Computed values

Zn$_2$CdMgO$_4$ (Amm2, orthorhombic), under uniaxial strain of +1.5% in the [010] direction, other dimensions fixed by HSE06@PBE → calculated energy gap 2.21 eV
NaInPI (R3m) by PBEsol → calculated energy gap 0.79 eV
VTiTa$_2$Si$_4$ (P2/m, monoclinic) by PET-OMat-S (machine-learned potential) → bulk elastic modulus 140 GPa
antiferrodistortive TiSrO$_3$, +2% uniaxial deformation along [001] by rigid-ion Morse (force field) (remark: doubtful: the result may have an error that comes from the set-up or the analysis; without LO-TO splitting) → maximum zone-center phonon frequency (no LO-TO splitting) 692 cm^-1 [expt.: unstrained TiSrO3 (cubic perovskite, Pm-3m): highest zone-centre phonon 546 cm⁻¹ (earlier experimental reports)]
PtIrGeSi (Pm, monoclinic), under biaxial strain of +3% in the (001) plane by LDA → DOS near E$_F$ (about ±0.2 eV) 0.196 states/eV per atom
SnGeSi$_2$O$_8$ (P3, trigonal), at 6 GPa by r2SCAN+D3(BJ) (remark: doubtful) → m$_h$* (harmonic average over directions) 1.208 m_0
ZnMg$_5$O$_6$ (P2/m, monoclinic) by PBE → electron effective mass 0.32 m_0
hexagonal close-packed La, under biaxial strain of +3% in the (0001) plane, other dimensions fixed by PBE (remark: doubtful) → avg. Fermi velocity v$_F$ 3.102 10⁵ m/s
MgAg$_2$GeS$_4$ (Ama2, orthorhombic) by HSE06 (remark: doubtful: it includes the strain energy of another functional's geometry) → total-energy difference E − E(ordered I$\bar{4}$) 16.88 meV per atom
ZrBa$_2$Si$_2$O$_8$ (P4bm, tetragonal), under biaxial strain of +3% in the (001) plane, other dimensions fixed by PBE → mean distance to the closest neighbouring atom 1.856 Å, smallest first-neighbour distance of silicon 1.611 Å, first-shell Si bond distance (max.) 1.705 Å
wurtzite InP (P63mc) by GLLB-SC → calculated direct band gap 1.249 eV [expt.: InP (P63mc): band gap 1.42 eV (nanostructure, 300 K, photoluminescence)]
NiFeVSi (I$\bar{4}$m2, tetragonal), at 16 GPa by MACE-MPA-0 (machine-learned potential) (remark: doubtful) → average volume per atom 10.6 A^3/atom
Co$_9$Ta$_2$Ti (P4/mmm, tetragonal), at 7.5 GPa by PBEsol → DOS near E$_F$ (about ±0.4 eV) 1.100 states/eV per atom
HfSiO$_4$ (P4/mmm, tetragonal) by r2SCAN → heat of formation -2.60 eV/atom [expt.: HfSiO4 (hafnon (zircon structure), I41/amd): formation enthalpy -2050.6 kJ/mol (298 K, drop solution calorimetry)]
Ba3Al2SnO8 (Cm) by rigid-ion Morse (force field) (remark: without LO-TO splitting) → maximum zone-center phonon frequency (no LO-TO splitting) 747 cm^-1
CrHg$_2$O$_4$ (C2/c, monoclinic) by AM05 → calculated direct band gap 1.107 eV
NiCuBaSb$_2$ (I$\bar{4}$m2, tetragonal) by PBEsol → DOS near E$_F$ (about ±0.2 eV) 0.426 states/eV per atom
SnSrS$_3$ (Pnma, orthorhombic), +3% uniaxial deformation along [100] by MACE-MPA-0 (machine-learned potential) → E(ε) − E(0) 1.607 meV per atom, σ$_{uniaxial}$ (tensile > 0) 0.787 GPa
CoPbH3 (Cmcm), +2.4% biaxial strain in the (010) plane by rVV10 → length of lattice vector a 3.380 Å, b 13.85 Å, unit cell dimension c 5.195 Å, theoretical density 7.351 g/cm3, mean distance to the closest neighbouring atom 1.500 Å, first-shell H bond distance (max.) 1.692 Å
WO$_2$, free-standing 2D crystal by PET-OMAD-S (machine-learned potential) → lowest Γ-point phonon frequency excluding acoustic modes (imaginary reported as negative) 447.8 cm^-1
AlScLa$_2$O$_6$ (I4/m, tetragonal) by PBE → calculated energy gap 3.43 eV
SnTe (Pnma, orthorhombic) by LDA (remark: doubtful: it includes the strain energy of another functional's geometry) → total energy with respect to the Cmcm structure -2.76 meV per atom
AlScN$_2$ (Pna2$_1$, orthorhombic), under biaxial strain of -2.25% in the (100) plane by LDA → electron effective mass 0.93 m_0
ZnHfO3 (Cm) by PBE → electron effective mass 0.37 m_0